AgO (F-43m): calculated and measured properties

### Volume
| source | value | notes |
|---|---|---|
| r²SCAN | 15.73 Å³/atom | calculated |
| expt. | 13.96 Å³/atom | diffraction |